First-principles data

Ba2InSbO6 (space group #123) by PBEsol → volume 14.3 A^3/atom
In3ScO6 (space group #146) by PBE → volume 13.1 A^3/atom
RbGaF4 (space group #119) by LDA → volume 15.8 A^3/atom
Dy2Fe11Co6C3 (space group #166) by PBE → volume 11.9 A^3/atom
Sn3S2Se (space group C2/m), C2/m order by PBEsol → volume 24.4 A^3/atom
omega-phase titanium, +2% biaxial strain in the (10-10) plane by r2SCAN → volume 17.5 A^3/atom [experimental value: unstrained Ti (P63/mmc): volume 17.64 Å³/atom (diffraction)]
W2TiRuO8 (space group #6), +1.5% biaxial strain in the (001) plane by PET-OMAD-S (machine-learned potential) → volume 10.9 A^3/atom
SbTaS4 (space group #8), at 3 GPa by PBE+D3(BJ) → volume 19.9 A^3/atom
1T-stannic selenide (space group #164) by PBEsol+D3(BJ) → volume 23.9 A^3/atom [experimental value: volume 25.64 Å³/atom (diffraction)]
ordered Ta0.2Nb0.8N (space group #38), +1.6% biaxial strain in the (010) plane by MACE-MPA-0 (machine-learned potential) → volume 11.1 A^3/atom
HAlO2 (space group Pmn21) by PET-OMat-S+D3(BJ) (machine-learned potential) → volume 7.1 A^3/atom [experimental value: volume 7.05 Å³/atom (diffraction)]
Ru4SnSi3 (space group R3) by PBE → volume 14.5 A^3/atom
NiCu2Ru (space group #123) by PET-OMat-S (machine-learned potential) → volume 12.2 A^3/atom
Sr2HfZrO6 (space group #12) by PBE → volume 14.1 A^3/atom
Cd3In2SiO8 (space group #8), -2% biaxial strain in the (100) plane by MACE-MPA-0 (machine-learned potential) → volume 13.4 A^3/atom
tetragonal barium metatitanate by PBEsol → volume 12.8 A^3/atom [experimental value: volume 12.81 Å³/atom (298 K, diffraction)]
GeSi3O8 (space group C2/m) by CHGNet 0.3.0 (machine-learned potential) → volume 8.4 A^3/atom
anti-NiAs-type niobium(III) nitride, -1% biaxial strain in the (0001) plane by PET-OMat-S (machine-learned potential) → volume 10.8 A^3/atom [experimental value: unstrained NbN (P63/mmc): volume 10.55 Å³/atom (diffraction)]
FeNi3B2 (space group #42) by PBE → volume 8.9 A^3/atom
ordered Ga1.5Al0.5O3 (space group #146), +0.75% uniaxial strain along [0001] by GFN1-xTB (tight binding) → volume 10.4 A^3/atom
Co3Ni4Ge4 (space group #156), -0.5% biaxial strain in the (11-20) plane by PET-OMat-S (machine-learned potential) → volume 12.3 A^3/atom
InLaNb2O7 (space group I-4m2) by PBEsol → volume 15.8 A^3/atom
CuCl (copper monochloride) (space group #141) by PBE+D3(BJ) → volume 20.3 A^3/atom [experimental value: CuCl (P63mc): volume 21.25 Å³/atom (diffraction)]
YFeO3 (YFO) (space group #221) by PET-OMat-S (machine-learned potential) → volume 11.6 A^3/atom [experimental value: YFeO3 (Pnma): volume 11.19 Å³/atom (diffraction)]